Simulation summary

| Formula | Symmetry | System | Method | Remark | Result | experiment |
|---|---|---|---|---|---|---|
| CaPo | Fm-3m | - | DFT (LDA) | - | calculated band gap 1.00 eV | - |
| Zr2Mo3Ir | R-3m, no. 166 | +4.5% shear deformation between [11-20] and [1-100] | AM05 | - | density of states within about 0.2 eV of the Fermi energy 0.759 states/eV per atom; energy difference ΔE with respect to the unstrained lattice 7.856 meV atom⁻¹; shear stress component 3.169 GPa | - |
| MgY2GeO6 | R-3, no. 148 | - | DFT (PBEsol) | - | Voigt–Reuss–Hill shear modulus 62.80 GPa; Young's modulus E in the Hill approximation 163.8 GPa; single-crystal elastic constant C11 283.2 GPa; single-crystal elastic constant C12 125.9 GPa; single-crystal elastic constant C13 53.86 GPa | - |
| AuAg2Sn | C2/m, no. 12 | - | hybrid DFT (HSE06) | - | volume 19.0 A^3/atom | - |
| NbRhIr2 | P4/mmm, no. 123 | - | DFT (PBEsol) | without LO-TO splitting | highest optical phonon frequency at Γ 207 cm^-1 | - |
| CaF2-type cobalt disilicide | - | +2.25% shear deformation between [110] and [001] | PET-OMat-S (machine-learned potential) | - | lowest optical phonon frequency at Γ (imaginary shown as negative) 311.1 cm^-1 | - |
| palladium | R-3m, no. 166 | - | DFT (PBEsol) | - | density of states within about 0.2 eV of the Fermi energy 2.279 states/eV per atom; direction-averaged Drude plasma frequency 6.072 eV; in-plane Drude plasma frequency 6.560 eV; bare c-axis plasma frequency ωp,c 4.953 eV; direction-averaged ρλ 4.663 10⁻¹⁶ Ω m²; basal-plane ρλ 3.951 10⁻¹⁶ Ω m² | Pd (Fm-3m): plasma energy = 6.5 eV (crystalline, Drude fit), plasma energy = 5.5 eV |
| ordered Ga1.5Al0.5PBi | Amm2, no. 38 | - | DFT (PBEsol) | - | calculated band gap 0.00 eV | - |
| Be4Te3O | P-43m | - | PET-OMat-S (machine-learned potential) | - | Voigt–Reuss–Hill shear modulus 52.19 GPa; Young's modulus E in the Hill approximation 125.8 GPa; highest Γ-point phonon frequency of the simulation cell 533.6 cm^-1; enthalpy of mixing ΔH_mix from the F-43m end members BeTe and BeO 383.4 meV atom⁻¹; VRH Poisson's ratio 0.205; longitudinal wave velocity of the polycrystalline aggregate 5.262 km s⁻¹ | - |
| Ca2Sn3Al | P1, no. 1 | - | DFT (r2SCAN) | - | volume 26.8 A^3/atom | - |
| B2 RhAl | Pm-3m | - | vdW-DF-cx | without LO-TO splitting | highest optical phonon frequency at Γ 285 cm^-1 | - |
| MgAl2ZrO6 | P-3m1 | - | DFT (r2SCAN) | - | D_calc 4.177 g/cm3; average nearest-neighbor distance ⟨dNN⟩ 1.896 Å; a-axis length 3.286 Å; c 11.29 Å; avg. NN distance at the Mg site (6 neighbors) 2.169 Å | - |
| KMgBO3 | C2/c, no. 15 | - | LAK | - | calculated band gap 5.16 eV | - |
| ordered Hf0.2Zr0.8 | Immm, no. 71 | -1% (010) biaxial strain | PET-MAD-S 1.6 (machine-learned potential) | - | volume 22.8 A^3/atom | - |
| B2 PdCu | Pm-3m | at 4 GPa | DFT (PBEsol) | without LO-TO splitting | highest optical phonon frequency at Γ 233 cm^-1 | - |
| BaCaBiF | P4/nmm, no. 129 | - | PET-MAD-S 1.6 (machine-learned potential) | - | lowest optical phonon frequency at Γ (imaginary shown as negative) 45.84 cm^-1 | - |
| CdIn5 | P4/mmm | - | DFT (PBEsol) | - | lowest optical phonon frequency at Γ (imaginary shown as negative) 26.28 cm^-1 | - |
| BaSc2O2 | I4/mmm, no. 139 | - | MACE-MPA-0 (machine-learned potential) | - | volume 25.1 A^3/atom | - |
| BaCdBO3F | P-6 | - | r²SCAN+D3(BJ)-ATM | - | volume 14.8 A^3/atom | - |
| Hf4NiAl | I422, no. 97 | - | DFT (r2SCAN) | - | lowest optical phonon frequency at Γ (imaginary shown as negative) 12.28 cm^-1 | - |
| Cu2CdSiSe2Te2 | C2 | - | hybrid DFT (HSE06) | - | mean Cu–neighbor distance (4 nearest neighbors) 2.523 Å | - |
| Sr5MgO6 | C2/m | +3% biaxial strain in the (100) plane, other dimensions held | DFT (r2SCAN) | - | calculated band gap 3.81 eV | - |
| CaBiAsO6 | P312, no. 149 | +0.5% (11-20) biaxial strain | DFT (r2SCAN) | - | c 5.052 Å; D_calc 5.878 g/cm3; average nearest-neighbor distance ⟨dNN⟩ 1.940 Å; shortest Ca–X distance (X in the first shell) 2.405 Å; longest center-to-vertex distance in the Ca coordination polyhedron 2.415 Å; lattice strain perpendicular to the (11-20) planes -0.363 % | - |
| Ca4SiGe | R-3m | - | DFT (PBEsol) | doubtful | reciprocal of the direction-averaged inverse hole effective mass 0.512 m_0 | - |
| zincblende zinc sulfide | F-43m, no. 216 | - | DFT (LDA) | - | volume 18.7 A^3/atom | volume = 19.78 Å³/atom (diffraction) |
| BaScHg2Al2 | P-3m1, no. 164 | - | DFT (PBEsol) | - | ΔEf -0.46 eV/atom | - |
| Sc2Ti4O11 | C2/m | - | hybrid DFT (HSE06) | - | calculated band gap 4.21 eV | - |
| Ni3Fe | I4/mmm | - | DFT (PBEsol) | - | density of states within about 0.4 eV of the Fermi energy 0.994 states/eV per atom; degree of spin polarisation around EF -50.44 %; highest Γ-point phonon frequency of the simulation cell 282.8 cm^-1; maximum site-projected spin moment 2.780 Bohr magnetons | Ni3Fe (phase not stated): ordered moment = 2.91 μB (for Fe) |
| Li2CaI4 | C2/m | - | hybrid DFT (HSE06) | - | volume 37.4 A^3/atom | - |
| ordered Cd0.5Hg0.5S | I-42d, no. 122 | - | DFT (r2SCAN) | doubtful: two programs disagree under PBEsol | direction-averaged lattice contribution to the thermal conductivity at 300 K 1.101 W/m-K; lattice thermal conductivity perpendicular to the c axis at 300 K 1.061 W/m-K; average lattice thermal conductivity of the isotopically pure crystal at 300 K 1.107 W/m-K | - |
| LaBiAl2O6 | R3, no. 146 | +3% (0001) biaxial strain | DFT (r2SCAN) | - | volume 11.5 A^3/atom | - |
| β-TaNO | P21/c, no. 14 | - | PET-MAD-S 1.6 (machine-learned potential) | - | volume 10.7 A^3/atom | volume = 10.66 Å³/atom (diffraction) |